orthorhombic HfZr2N4 in #62 by DFT (r2SCAN) => bulk modulus B 218 GPa
orthorhombic Y5Pd2Te2 in #64, (100) surface by RPBE => E_ads of OH (RPBE) -2.11 eV
hexagonal CuAuSn in #194 by DFT (r2SCAN) => theoretical density 11.39 g/cm3, formation energy with respect to competing phases 266 meV atom⁻¹, crystal binding energy relative to isolated atoms 3.35 eV atom⁻¹, density of states at the Fermi energy 0.37 per eV per atom
cubic ScZr3O in #221 by r2SCAN+rVV10 => calculated E_gap 0.00 eV
monoclinic Pr3Si2S8Br in #15 by DFT (r2SCAN) => theoretical density 4.03 g/cm3, formation energy with respect to competing phases -19 meV atom⁻¹ [expt.: density = 4.168 g/cm³ (single crystal, X-ray density)]
cubic CsSrH3 in #221, (100) surface by DFT (r2SCAN) => surface formation energy 0.30 J/m^2
trigonal BaCoO2 in #152 by r2SCAN+U => magnetization M 0.00 μB/atom
trigonal BiGaTeO6 in #150 by DFT (r2SCAN) => calculated E_gap 2.60 eV [expt.: BiGaTeO6 (P312): band gap = 3.49 eV (298 K, UV-vis diffuse reflectance)]
orthorhombic Mn2FeGe3 in #65, (001) surface by DFT (r2SCAN) => adsorption energy of NH3 calculated with the r²SCAN functional -0.16 eV
rhombohedral KZr2(AsO4)3 in #167 by r2SCAN+rVV10 => theoretical density 3.62 g/cm3, formation energy with respect to competing phases -32 meV atom⁻¹, crystal binding energy relative to isolated atoms 5.44 eV atom⁻¹
orthorhombic PbZrO4 in #65 by r2SCAN+rVV10 => shear modulus 74 GPa, Young's modulus of elasticity 196 GPa
KSrBiWO6 in P42/nnm, (111) surface by DFT (r2SCAN) => surface formation energy 0.52 J/m^2
monoclinic Ta2CoSi2 in #12 by DFT (LDA) => shear modulus 121 GPa, Young's modulus of elasticity 312 GPa
triclinic La12Sn5S28 in #1, (001) surface by r2SCAN+rVV10 => surface formation energy 0.76 J/m^2
triclinic Cs8Cu16V7WSe32 in #1, (010) surface by r2SCAN+rVV10 => surface formation energy 0.54 J/m^2
tetragonal ThAl12 in #139 by DFT (r2SCAN) => theoretical density 4.10 g/cm3, formation energy with respect to competing phases 20 meV atom⁻¹, crystal binding energy relative to isolated atoms 3.89 eV atom⁻¹, density of states at the Fermi energy 0.42 per eV per atom
rhombohedral SrHfZr2N4 in #160 by DFT (r2SCAN) => shear modulus 143 GPa, Young's modulus of elasticity 350 GPa
monoclinic ScAl3N4 in #8, germanium replacing nitrogen by r2SCAN, against HSE06's band edges => defect emission peak energy 2.16 eV, defect capture barrier E_b (classical) 1.89 eV
rhombohedral Ag8V7ReF48 in #148 by DFT (r2SCAN) => bulk modulus B 17 GPa
monoclinic Au2Ga2Te3Se in #5, (001) surface by r2SCAN+rVV10 => surface formation energy 0.33 J/m^2
NaScP2S6 in P-31c, (0001) surface by DFT (r2SCAN) => ionisation energy 7.03 eV
rhombohedral Hg2NiTeO6 in #148 by DFT (r2SCAN) => theoretical density 9.59 g/cm3
Fe7Ga3 in R-3m, (0001) surface by DFT (r2SCAN) => surface formation energy 1.51 J/m^2
Chevrel phase InMo6Se8 in #148, (01-12) surface by DFT (r2SCAN) => surface formation energy 0.36 J/m^2
hexagonal Pt3B in #191, (11-20) surface by DFT (r2SCAN) => work function 5.40 eV
monoclinic Cd3Te2Se in #9, (13-3) surface by r2SCAN+rVV10 => surface formation energy 0.40 J/m^2
pyrochlore Y2Hf2O7 in #227, (331) surface by DFT (r2SCAN) => surface formation energy 1.31 J/m^2
perovskite DyVO3, (121) surface by r2SCAN+U (remark: with the H2O split) => adsorption energy E_ads of H2O on a surface metal or metalloid cation -1.90 eV, cation-site adsorption energy of CO relative to that of H2O 1.04 eV
tetragonal Zr2Ir in #140 by DFT (r2SCAN) => formation energy from the elements -0.73 eV atom⁻¹
cubic Zr12Zn12F in #216, no spin by DFT (r2SCAN) => formation energy from the elements -0.46 eV atom⁻¹
hexagonal MnNi3Ge2 in #194 by r2SCAN+rVV10 => theoretical density 8.51 g/cm3, formation energy with respect to competing phases 26 meV atom⁻¹, crystal binding energy relative to isolated atoms 4.68 eV atom⁻¹, density of states at the Fermi energy 0.55 per eV per atom
tetragonal YNi4Zn8 in #139 by DFT (r2SCAN) => theoretical density 7.88 g/cm3, formation energy with respect to competing phases 15 meV atom⁻¹, crystal binding energy relative to isolated atoms 2.95 eV atom⁻¹, density of states at the Fermi energy 0.50 per eV per atom